Calculated properties

1. cubic VF3 (space group Im-3, no. 204): DFT-r2SCAN volume 13 A^3/atom [experiment: VF3 (R-3c): volume = 12.95 Å³/atom (diffraction)]